Within EAM (force field), hcp Pd (P63/mmc) (+2% biaxial strain in the (10-10) plane) is found to have an energy relative to the unstrained cell of 8.985 meV/atom and a mean in-plane stress, positive in tension of 4.715 GPa. Within GGA-PBEsol, hexagonal ZrTa8AlC6 (P-6m2) (+0.8% equibiaxial strain in (0001)) is found to have a density of states within about 0.4 eV of the Fermi level of 0.398 states/eV per atom, an energy relative to the unstrained cell of 2.683 meV/atom and a mean in-plane stress, positive in tension of 4.074 GPa. Within SevenNet-0 (machine-learned potential), monoclinic InGaO3 (C2/m) is found to have a volume of 12 Å³ per atom. Measurements on InGaO3 (P63/mmc) find a volume of 11.42 Å³/atom (diffraction). trigonal TiGeSi2O8 (P3m1) was studied in r²SCAN, where its lattice constant a equals 5.418 Å, its lattice constant c equals 9.208 Å, its density equals 2.161 g/cm³ and its mean distance to the nearest neighbour equals 1.661 Å. Within GGA-PBE, Ta2O5 (Pmmn) is found to have a mean electron mass of 0.43 electron masses. Within GGA-PBEsol, monoclinic WVSn2S8 (C2/m) (-0.75% uniaxial deformation along [010]) is found to have a density of states within about 0.4 eV of the Fermi level of 0.476 states/eV per atom, an energy relative to the unstrained cell of 0.183 meV/atom and a uniaxial stress, positive in tension of -0.223 GPa. Within PBE+U, monoclinic TlMnW2O8 (P2/c) is found to have a largest spin moment on one atom of 4.590 μB. Within HSE06@PBE, tetragonal PbZrO3 (P4mm) (+1.5% equibiaxial strain in (001)) is found to have a calculated smallest direct gap of 3.543 eV. trigonal Ag2CuBi (P3m1) (at a pressure of 2.5 GPa) was studied in r2SCAN+D3(BJ) (remark: doubtful: the k-mesh, or the interpolation on it, may be too coarse), where its density of states within about 0.2 eV of the Fermi level equals 0.331 states/eV per atom and its mean Fermi velocity equals 8.973 10⁵ m/s. Within PBE+D3, cubic perovskite LaAlO3 is found to have a calculated band gap of 3.5 eV. When LaAlO3 (R-3c) is measured, the band gap is 5.6 eV (single crystal, optical measurement). Within SCAN, L12 Pt3Pb (Pm-3m) is found to have a density of states within about 0.2 eV of the Fermi level of 0.284 states/eV per atom. Ni2CuSn (F-43m) was studied in r²SCAN, where its volume equals 13 Å³ per atom. Experimentally, Ni2CuSn (Fm-3m) has a volume of 13.05 Å³/atom (diffraction). cubic FeNi (Pm-3m) was studied in r²SCAN (remark: doubtful: it includes the strain energy of another functional's geometry), where its energy relative to the CuPt type structure equals 31.71 meV/atom. BaSrTi2O6 (Amm2) (-1.5% biaxial strain in the (001) plane) was studied in PET-MAD-S 1.6 (machine-learned potential), where its energy relative to the unstrained cell equals 5.116 meV/atom and its mean in-plane stress, positive in tension equals -4.089 GPa. cubic Mo3Si (Fm-3m) (at the lattice parameters of Fe3Si) was studied in GGA-PBE (remark: without LO-TO splitting), where its top optical phonon equals 500 cm⁻¹. Within optB86b-vdW, rhombohedral ZrVC2 (R-3m) is found to have a volume of 11 Å³ per atom.